Calculated properties

At the r²SCAN level, alpha-WB (I41/amd) (+4.5% uniaxial strain along [100]) shows a cell volume per atom of 10.6 Å³/atom. In experiments on unstrained WB (I41/amd), the volume is 10.27 Å³/atom (diffraction).